DFT results

Formula, Space group, Case, Theory, Remark, Highest Γ-point phonon frequency [cm-1], observed
Zr2Cu3Ga, "R-3m, #166", -, PET-OMat-S (machine-learned potential), without LO-TO splitting, 271, -
CsCaAt3, "P6_3/mmc, #194", -, r2SCAN meta-GGA, without LO-TO splitting, 224, -
CaInAlGe2, "P3m1, #156", -, HISS, without LO-TO splitting, 290, -
Nb2Ti2GeSi, "P4mm, #99", -, HSE06 hybrid DFT, without LO-TO splitting, 415, -
Ta2Cu, "I4/mmm, #139", -, DFT (PBEsol), without LO-TO splitting, 207, -
RhIrCu6, P4/mmm, -, PET-OMat-S (machine-learned potential), without LO-TO splitting, 237, -
ScAgTe2, "P-3m1, #164", -, DFT (PBEsol), without LO-TO splitting, 225, -
Rb2VCl3F, "Immm, #71", -, DFT (PBEsol), not the ground state; without LO-TO splitting, 340, -
Cu4SnGeS6, Cm, +2% biaxial strain in the (100) plane, DFT (PBEsol), without LO-TO splitting, 349, -
NaMg4PAs2, "P4/mmm, #123", -, DFT (PBEsol), without LO-TO splitting, 322, -
Ga2AlAs3, "I-4m2, #119", biaxially strained by +1% in the (001) plane, r2SCAN meta-GGA, without LO-TO splitting, 375, -
2H-tungsten(IV) selenide, -, -1% uniaxial deformation along [0001], rev-vdW-DF2, without LO-TO splitting, 301, unstrained WSe2 (P63/mmc): highest zone-centre phonon = 310 cm⁻¹ (resonant Raman scattering)